AlLiSi (No. 216)
functional: r2SCAN
average volume per atom: 17.3 Å³/atom
measured: volume 17.38 Å³/atom (diffraction)

NpSr₂O₅ (No. 15)
functional: r²SCAN+U
formation energy relative to the convex hull: 0.0 meV atom⁻¹
density ρ: 6.36 g/cm³